DFT results

| Crystal | Space group | System | Method | Remark | Result | experiment |
|---|---|---|---|---|---|---|
| orthorhombic TlI | Cmcm, No. 63 | - | DFT-LDA | - | Voigt–Reuss–Hill shear modulus 9.67 GPa; E<sub>VRH</sub> 25.42 GPa; Poisson's ratio (Voigt–Reuss–Hill average) 0.314 | - |
| monoclinic PtReSe<sub>2</sub>Te<sub>2</sub> | Pm, No. 6 | - | r2SCAN+rVV10 | - | crystal density 9.470 g/cm^3; average nearest-neighbor distance 2.554 Å; unit-cell parameter a 5.686 Å; b-axis lattice constant 3.577 Å; c-axis length 6.861 Å; angle β between the conventional lattice vectors a and c 93.31 deg | - |
| orthorhombic BAl<sub>6</sub>PAs<sub>6</sub> | Imm2, No. 44 | - | r2SCAN meta-GGA | - | harmonic mean of the directional hole effective masses 0.301 m0 | - |
| In2AlBSb4 | Cm | - | r2SCAN meta-GGA | - | crystal density 5.396 g/cm^3; average nearest-neighbor distance 2.533 Å; unit-cell parameter a 15.98 Å; b-axis lattice constant 4.300 Å; c-axis length 7.553 Å; angle β between the conventional lattice vectors a and c 116.5 deg | - |
| cubic SrSnO<sub>3</sub> | - | at 16 GPa | WC | - | volume 12.5 A^3/atom | SrSnO3 (Pnma) at ambient pressure: volume 13.13 Å³/atom (diffraction) |
| orthorhombic TaNb<sub>5</sub>P<sub>6</sub> | Imm2, No. 44 | -2.4% biaxial strain in the (010) plane | PET-OMAD-S (machine-learned potential) | - | energy relative to the unstrained structure 15.84 meV atom⁻¹; mean in-plane normal stress in the tension-positive convention -7.088 GPa | - |
| WC-type ZrS | - | - | DFT-LDA | - | stiffness matrix element C44 150.4 GPa; Poisson's ratio (Voigt–Reuss–Hill average) 0.247; v<sub>L</sub> (polycrystal) 7.000 km s⁻¹; transverse sound velocity v<sub>t</sub> of the polycrystalline aggregate 4.055 km s⁻¹; θ<sub>D</sub> from the mean sound velocity 520.8 K | - |
| cubic GaTe | Pm-3m, No. 221 | - | DFT (PBE) | doubtful | average DOS within approximately ±0.2 eV of the Fermi level 0.604 states/eV per atom | - |
| sudburyite (PdSb) | P6<sub>3</sub>/mmc, No. 194 | - | DFT (PBEsol) | without LO-TO splitting | highest phonon wavenumber at q = 0 (without LO–TO splitting) 205 cm⁻¹ | - |
| orthorhombic TiW<sub>3</sub> | Ama2, No. 40 | - | optB88-vdW | - | average DOS within approximately ±0.2 eV of the Fermi level 0.912 states/eV per atom | - |
| rhombohedral ordered SnSe<sub>0.5</sub>Te<sub>0.5</sub> | R-3m, No. 166 | +1.5% uniaxial strain along [1-100] | DFT (PBE) | - | energy relative to the unstrained structure 1.117 meV atom⁻¹; σ<sub>uniaxial</sub> (tensile > 0) 0.796 GPa | - |
| SnC3O8 | C2 | - | r2SCAN+rVV10 | doubtful | harmonic mean of the directional hole effective masses 3.663 m0 | - |
| RuCrCl6 | - | sheet | DFT (PBEsol) | - | total magnetic moment per atom 0.50 μB per atom | - |
| orthorhombic ordered NbAs<sub>0.5</sub>P<sub>0.5</sub> | Imm2, No. 44 | +1% biaxial strain in the (100) plane | DFT (PBEsol) | doubtful: the k-mesh, or the interpolation on it, may be too coarse | average v<sub>F</sub> 3.320 10⁵ m/s | - |
| orthorhombic CoNiF<sub>4</sub> | Cmmm, No. 65 | +3.6% biaxial strain in the (001) plane | PBE0 | - | maximum spin magnetic moment on a single atom 2.786 Bohr magnetons | - |
| tetragonal NiPtAg<sub>2</sub>Cu<sub>4</sub> | P4/mmm, No. 123 | -1.2% biaxial strain in the (001) plane | DFT (PBEsol) | - | unit-cell parameter a 4.213 Å; c-axis length 11.64 Å; crystal density 11.63 g/cm^3; average nearest-neighbor distance 2.547 Å; shortest bond length from Pt to its first coordination sphere 2.585 Å; longest Pt–neighbour distance in the first coordination sphere 3.054 Å | - |